Computed values

## cubic perovskite caesium lead chloride
HSEsol results
calculated energy band gap: 2.52 eV

## bismuth tellurium iodide (P3m1), geometry: r2SCAN-rVV10
r²SCANh results
calculated energy band gap: 1.86 eV
experimental value: band gap = 0.36 eV (trigonal polar layered, optical spectroscopy)

## perovskite KCoF3 (Pm-3m), on the r2SCAN+U structure
G₀W₀@r²SCAN results
remark: by VASP
calculated energy band gap: 5.83 eV

## CsH2PO4 (P21/m)
revTPSS results
calculated energy band gap: 5.53 eV

## CoP2 (P21/c), on the r2SCAN structure
B3LYP results
calculated energy band gap: 1.21 eV
experimental value: band gap = 0.34 eV (powder, temperature dependence of resistivity)

## 1T-titanium disulphide
OFR2 results
calculated energy band gap: 0.00 eV
experimental value: band gap = 0.17 eV (1T)

## scandium trichloride (R-3)
B3LYP results
remark: it relaxed far from the starting structure
calculated energy band gap: 5.70 eV

## BiMg2VO6 (Pnma)
PBE results
calculated energy band gap: 3.27 eV